DFT results

| crystal | symmetry | system | theory | result | experimental value |
|---|---|---|---|---|---|
| AlSi₂Ti₂ | Immm | - | LDA (VWN) | computed energy gap 0.00 eV | - |
| sanmartinite (zinc tungstate) | - | +2% biaxial strain in the (010) plane | HSE06 | a 4.799 Å; lattice constant b 5.629 Å; unit cell dimension c 5.029 Å; crystal density 7.659 g/cm3; mean nearest-neighbour (NN) spacing 1.879 Å; minimum distance from O to its nearest neighbors 1.789 Å | ZnWO4 (P2/c): a = 4.698, b = 5.722, c = 4.928 Å (powder XRD, on the paper's own axes); unstrained ZnWO4 (P2/c): density 7.87 g/cm³ |